[DD-PBE0] RbC (space group P-62m), on the lattice of CsC: calculated smallest direct gap = 6.514 eV
[GGA-PBEsol] TaNbWMo (space group I4/mmm, No. 139), (001)-plane biaxial strain: -1.5%: volume = 16.1 Å³ per atom
[AM05] Ba2AgP (space group R-3m, No. 166): calculated smallest direct gap = 0.837 eV
[HSE] Ag2GaBTe3Se (space group P1, No. 1): calculated band gap = 1.64 eV
[HSE] MgZn4Se2Te3 (space group R3m): volume = 27.5 Å³ per atom
[PBEsol+DMFT] L12 Fe3Pt (space group Pm-3m), +1.2% biaxial strain in the (110) plane: largest lasting moment of a d shell in the paramagnet = 2.291 μB, largest instantaneous moment of a d shell = 2.648 μB
[rev-vdW-DF2] Y3C2 (space group P-3m1, No. 164): density of states within about 0.2 eV of the Fermi level = 0.460 states/eV per atom
[r²SCAN] ZrTi3Au4 (space group P4mm, No. 99): resistivity from phonons at 300 K (in the basal plane) = 17.17 μΩ cm, resistivity from phonons at 300 K (along c) = 35.46 μΩ cm, electrons' mean free path at 300 K = 8.107 nm
[r2SCAN+rVV10] CsKPbF6 (space group P312, No. 149): volume = 22.7 Å³ per atom
[PET-OMat-S (machine-learned potential)] TiTaCo2Si2 (space group Amm2) (remark: without LO-TO splitting): highest zone-center phonon = 408 cm⁻¹
[GGA-PBEsol] Eu2Pd3 (space group Immm): magnetic moment = 2.76 μB per atom
[rVV10] HfNbPtS6 (space group P3m1, No. 156), fixed HfTiPtS6 cell: lowest optical phonon at the zone centre (negative if imaginary) = 25.24 cm⁻¹
[r²SCAN] lanthanum ferrite (space group Imma, No. 74) (remark: doubtful): lowest optical phonon at the zone centre (negative if imaginary) = 88.67 cm⁻¹
[GGA-PBEsol] Zr2V2C3Si (space group Imm2), on the lattice of Zr2Ta2C3Si: density of states within about 0.2 eV of the Fermi level = 0.480 states/eV per atom
[r²SCAN] OsIn3 (space group P42/mnm): formation energy = -0.07 eV per atom
[GGA-PBEsol] MnP-type tungsten phosphide, -2% [100] uniaxial strain: phonon-limited resistivity at 300 K = 37.2 μΩ cm; vs experiment: unstrained WP (orthorhombic MnP-type (B31), Pnma): resistivity = 40 μΩ cm (single crystal, 295 K, four-probe resistivity)